Q: What does HSE06 give for YIr₂B₂ [Fddd] (remark: doubtful: it includes the strain energy of another functional's geometry)?
A: The energy of formation is -0.9 eV per atom.

Measurements on Ca3N2 (Ia-3) find a formation enthalpy of -108.2 kcal/mol (298 K).
Task: estimate the PBEsol result for Ca₃N₂ (tricalcium dinitride) [C2/m].
Answer: energy of formation -0.9 eV per atom

Q: What does r²SCAN give for In2AsSb [P4/nmm] (started as P4/nmm)?
A: The energy of formation is -0.1 eV per atom.

Experimentally, AgInTe2 (I-42d) has a formation enthalpy of -123 kJ/mol.
Q: What does r²SCAN+D3(BJ)-ATM give for chalcopyrite silver indium ditelluride?
A: The energy of formation is -0.3 eV per atom.

Task: estimate the HSE06 result for Pb4Sn2SeTe5 [P3m1] (remark: doubtful: it includes the strain energy of another functional's geometry).
Answer: energy of formation -0.4 eV per atom

Q: What does HSE06 give for Au₉CuAg₂ [Cmmm] (remark: doubtful: it includes the strain energy of another functional's geometry)?
A: The energy of formation is 0.0 eV per atom.

Task: estimate the r²SCAN result for MgZn₃TeSe₃ [Cm] (remark: doubtful: it includes the strain energy of another functional's geometry).
Answer: energy of formation -0.9 eV per atom

Task: estimate the TM result for AgHg₂ScSe₂S₂ [P1] (remark: doubtful: it includes the strain energy of another functional's geometry).
Answer: energy of formation -0.5 eV per atom

Q: What does PBEsol give for Cs₂AuRhCl₆ [Fm3̄m]?
A: The energy of formation is -1.1 eV per atom.

Task: estimate the revTPSS result for Hf₃Rh₄Ni [P4/mmm] (remark: doubtful: it includes the strain energy of another functional's geometry).
Answer: energy of formation -0.7 eV per atom

Q: What does PBEsol give for Hf₂TaGe₂ [P4/mbm]?
A: The energy of formation is -0.7 eV per atom.

Task: estimate the HSE06 result for RuBi₂ [Pnnm].
Answer: energy of formation 0.0 eV per atom

As measured, CuTi (P4/nmm) has a formation enthalpy of -22.25 kJ/mol (calorimetry).
Q: What does LDA give for B2 CuTi?
A: The energy of formation is 0.0 eV per atom.

Q: What does SevenNet-l3i5 (machine-learned potential) give for MnPd₂Co [I4/mmm]?
A: The energy of formation is -0.1 eV per atom.

Q: What does WC give for Sr₃Al₃Ge₂TaO₁₄ [P321] (remark: doubtful: it includes the strain energy of another functional's geometry)?
A: The energy of formation is -2.8 eV per atom.

When BrI (orthorhombic, Cmc21) is measured, the formation enthalpy is -10 kJ/mol.
Task: estimate the rev-vdW-DF2 result for BrI [P63/mmc].
Answer: energy of formation 0.0 eV per atom